When Al2O6SrZr [I-42m, tetragonal] is calculated with SevenNet-0 (machine-learned potential) (remark: without LO-TO splitting), the maximum zone-center phonon frequency (no LO-TO splitting) is 740 cm-1.
We ran PET-OMat-S (machine-learned potential) on AsClInTl [Fmmm, orthorhombic] (remark: without LO-TO splitting) and found that its maximum zone-center phonon frequency (no LO-TO splitting) is 213 cm-1.
We ran GFN1-xTB (tight binding) on Ge3Si [P3m1, trigonal] (applied [0001]–[11-20] shear of +6.75%) (remark: without LO-TO splitting) and found that its maximum zone-center phonon frequency (no LO-TO splitting) is 331 cm-1.
We ran PBEsol on GaIn3P4 [P-43m, cubic] (-3.6% [110] uniaxial strain, lateral dimensions fixed) (remark: without LO-TO splitting) and found that its maximum zone-center phonon frequency (no LO-TO splitting) is 347 cm-1.
When Ti2SnO6 [C222] is calculated with MACE-MPA-0 (machine-learned potential) (remark: without LO-TO splitting), the maximum zone-center phonon frequency (no LO-TO splitting) is 869 cm-1.
When CdMn3Te4 [P-3m1, trigonal] is calculated with SevenNet-0 (machine-learned potential) (remark: not the ground state; without LO-TO splitting), the maximum zone-center phonon frequency (no LO-TO splitting) is 135 cm-1.
We ran MACE-MPA-0 (machine-learned potential) on potassium bromide [Pm-3m, cubic] (remark: without LO-TO splitting) and found that its maximum zone-center phonon frequency (no LO-TO splitting) is 77 cm-1. As measured, KBr (Fm-3m) has a highest zone-centre phonon of 115 cm⁻¹ (film, far-infrared transmission).
We ran PBE on CdMgS3Zn [P3m1, trigonal] (remark: without LO-TO splitting) and found that its maximum zone-center phonon frequency (no LO-TO splitting) is 355 cm-1.
When alpha-quartz SiO2 [P3221] is calculated with PBEsol+D3(BJ)-ATM (remark: without LO-TO splitting), the maximum zone-center phonon frequency (no LO-TO splitting) is 1128 cm-1. Experimentally, SiO2 (P3221) has a highest zone-centre phonon of 1157 cm⁻¹ (1.5 K, infrared reflectivity fit).
When a two-dimensional crystal of titanium disulfide (in the unit cell of ZrS2) is calculated with PBE (remark: without LO-TO splitting), the maximum zone-center phonon frequency (no LO-TO splitting) is 301 cm-1.
We ran PBE on GeO2Zn [R-3m, rhombohedral] (remark: without LO-TO splitting) and found that its maximum zone-center phonon frequency (no LO-TO splitting) is 431 cm-1.
We ran Stillinger-Weber (force field) on CdHgTe2 [P3m1, trigonal] (-2% (0001) biaxial strain) (remark: without LO-TO splitting) and found that its maximum zone-center phonon frequency (no LO-TO splitting) is 202 cm-1.
We ran PET-OMat-S (machine-learned potential) on AlB2-type magnesium diboride [P6/mmm, hexagonal] (remark: without LO-TO splitting) and found that its maximum zone-center phonon frequency (no LO-TO splitting) is 687 cm-1.
When Ge2Si2Sr [P-3m1, trigonal] is calculated with MACE-MPA-0 (machine-learned potential) (remark: without LO-TO splitting), the maximum zone-center phonon frequency (no LO-TO splitting) is 279 cm-1.
When calcite-type aluminum orthoborate (+3% (0001) biaxial strain) is calculated with PBEsol (remark: without LO-TO splitting), the maximum zone-center phonon frequency (no LO-TO splitting) is 1182 cm-1.
When fluorite TiO2 [Fm-3m] is calculated with PBEsol (remark: without LO-TO splitting), the maximum zone-center phonon frequency (no LO-TO splitting) is 577 cm-1. Experimentally, TiO2 (rutile, P42/mnm) has a highest zone-centre phonon of 826 cm⁻¹ (Raman).